PET-OMAD-S+D3(BJ) (machine-learned potential) run on TlSiS3 (P-31m), +0.5% biaxial strain parallel to (0001) finished: minimum optical phonon frequency ω_min at the Γ point (imaginary modes negative) = 21.58 cm-1
GGA-PBEsol run on LaSbO4 (Cmmm) finished: compression modulus = 149 GPa
MACE-MPA-0 (machine-learned potential) run on Eu2Mg2SiGe (Pmc2_1) finished: average volume per atom = 24.4 Å3/atom
r²SCAN run on Na2Be2AsP (C2/m) finished: average distance from P to its 3 nearest neighbors = 2.130 Å, average distance from As to its 3 nearest neighbors = 2.196 Å
GFN1-xTB (tight binding) run on Al4P3As (P-4m2), +0.8% uniaxial strain parallel to [100] finished: average volume per atom = 21.5 Å3/atom
PET-OMAD-S (machine-learned potential) run on Ti4S2Se5Te (P3m1) (remark: doubtful: it includes the strain energy of another functional's geometry) finished: ΔH_f = -1.14 eV per atom
r²SCAN run on Ni6Cu2C (Fm-3m) finished: calculated electronic band gap = 0.00 eV
DD-PBE0 run on BN (Fmm2), [001]–[010] shear strain: +5.4% finished: calculated direct band gap = 6.770 eV; vs experimental value: BN (hexagonal (h-BN), P63/mmc): smallest direct gap = 6.45 eV (film, doped, 300 K, photocurrent excitation spectroscopy)